At the PBEsol level, NiTi2 in Fd-3m, #227 shows an a of 11.14 Å. Experiment gives it a = 11.29 Å (E9_3).

At the r2SCAN level, PdHfSi in Pnma, #62 shows an a of 6.579 Å, a length of lattice vector b of 3.861 Å and a c lattice constant of 7.568 Å. As measured, PdHfSi (Pnma) has a = 6.57, b = 3.874, c = 7.565 Å (diffraction, on the paper's own axes).

At the r2SCAN level, Ga substituting for Ge (Ga_Ge) in Ag2MgGeS4 in I-4, #82 (on 1 of 5 sublattice sites) shows an a of 5.747 Å, a c lattice constant of 10.82 Å, a doped-site bond distance d_avg, averaged over the 4 nearest neighbours of 2.277 Å and a volumetric strain based on volume per atom of -0.110 %.

According to HSE06, Ni2BaAs2O8 in R-3, #148 has an a of 4.950 Å and a c lattice constant of 24.17 Å. In the lab, it shows a = 4.94, c = 23.43 Å (rhombohedral honeycomb layered, hexagonal setting).

According to r2SCAN, C substituting for N (C_N) (next to 1 Hf, 1 Ti and 4 Zr) in TiZrHf2N4 in P4mm, #99 (on 1 of 16 sublattice sites) has an a of 3.175 Å, a c lattice constant of 8.975 Å, a doped-site bond distance d_avg, averaged over the 6 nearest neighbours of 2.218 Å and a volumetric strain based on volume per atom of 0.591 %.

According to r2SCAN, AlPt3Y2 in P63/mmc, #194 has an a of 5.551 Å and a c lattice constant of 8.296 Å.

At the r2SCAN level, Ti substituting for Co in Mn2CoGa in F-43m (1 in 8) (remark: doubtful) shows an a of 5.924 Å, a doped-site bond distance d_avg, averaged over the 8 nearest neighbours of 2.662 Å and a volumetric strain based on volume per atom of 1.614 %.

According to r2SCAN, GaTi8C4 in C2/m, #12 has an a of 14.92 Å, a length of lattice vector b of 3.111 Å and a c lattice constant of 10.55 Å.

At the r2SCAN level, a Zn atom occupying a B lattice site in Ga2BAs2Sb in #8 (1 out of 5) shows an a of 6.861 Å, a length of lattice vector b of 11.76 Å, a c lattice constant of 3.936 Å, a doped-site bond distance d_avg, averaged over the 4 nearest neighbours of 2.469 Å and a volumetric strain based on volume per atom of 2.832 %.

According to r2SCAN, CsCl-type PtSc has an a of 3.286 Å, a volumetric mass density of 11.24 g cm⁻³, an avg. NN distance rNN of 2.845 Å and a minimum interatomic distance of 2.845 Å. Measurements on PtSc (Pm-3m) find a = 3.268 Å.

According to r2SCAN, HfSc4Mg3 in P4/mmm, #123 has an a of 3.261 Å and a c lattice constant of 17.61 Å.

According to PBEsol, Co2La2GeSi in P4mm, #99 has an a of 4.059 Å and a c lattice constant of 7.083 Å.

According to PBEsol, Au substituting for Ge in Sr2GeAsSb in P-1 (1 in 6) has an a of 4.422 Å, a length of lattice vector b of 7.376 Å, a c lattice constant of 9.749 Å, an average nearest-neighbor distance at the doped site of 2.491 Å and a volumetric strain based on volume per atom of -0.517 %.

At the r2SCAN+D3(BJ) level, Sn3SSe5 in P31m, #157 shows an a of 6.577 Å, a c lattice constant of 6.187 Å, a volumetric mass density of 5.610 g cm⁻³, an avg. NN distance rNN of 2.655 Å and an average distance between Sn and its 6 nearest neighbours of 2.689 Å.

According to r2SCAN+rVV10, Ge substituting for Bi (Ge_Bi) (site 1 of 2) in SiBi4Se7 in P-3m1, #164 (on 1 of 12 sublattice sites) has an a of 4.077 Å, a c lattice constant of 22.75 Å, a doped-site bond distance d_avg, averaged over the 6 nearest neighbours of 2.908 Å and a volumetric strain based on volume per atom of -0.541 %.

According to PBEsol, Au substituting for Ag (Au_Ag) (site 2 of 3) in CuAg3Co3 in R3m, #160 (8.33% Au substitution) has an a of 2.672 Å, a c lattice constant of 45.56 Å, a doped-site bond distance d_avg, averaged over the 12 nearest neighbours of 2.683 Å and a volumetric strain based on volume per atom of 0.187 %.

According to r2SCAN, Cu2C3S3 in P-1, #2 has an a of 3.885 Å, a length of lattice vector b of 8.232 Å and a c lattice constant of 8.319 Å.

According to r2SCAN, AuPd4Ca5 in P4/mmm, #123 has an a of 3.540 Å, a c lattice constant of 17.49 Å, a volumetric mass density of 6.238 g cm⁻³, an avg. NN distance rNN of 3.045 Å and a minimum interatomic distance of 3.036 Å.

At the r2SCAN level, Ga5In3Sb8 in Pmm2, #25 shows an a of 4.448 Å, a length of lattice vector b of 8.902 Å and a c lattice constant of 12.60 Å.

At the r2SCAN+D3(BJ) level, Ga substituting for Zn (Ga_Zn) in ZnLiCl3 in Cmc21, #36 (on 1 of 6 sublattice sites) shows an a of 3.664 Å, a length of lattice vector b of 19.04 Å, a c lattice constant of 6.159 Å, a doped-site bond distance d_avg, averaged over the 4 nearest neighbours of 2.421 Å and a volumetric strain based on volume per atom of 0.638 %.

According to r2SCAN, Ti3C2N in C2/m, #12 has an a of 5.254 Å, a length of lattice vector b of 9.120 Å and a c lattice constant of 3.035 Å.

At the r2SCAN level, AuMnLa2N in P4/mmm, #123 shows an a of 5.263 Å and a c lattice constant of 3.912 Å.

According to r2SCAN+D3(BJ), Hg5CdS6 in P1, #1 has an a of 4.215 Å, a length of lattice vector b of 6.987 Å and a c lattice constant of 10.20 Å.

According to r2SCAN, Zr substituting for Ti (Zr_Ti) in MnTi2F9 in P-3m1, #164 (25% Zr substitution) has an a of 5.676 Å, a c lattice constant of 6.882 Å, a doped-site bond distance d_avg, averaged over the 6 nearest neighbours of 2.015 Å and a volumetric strain based on volume per atom of 4.293 %.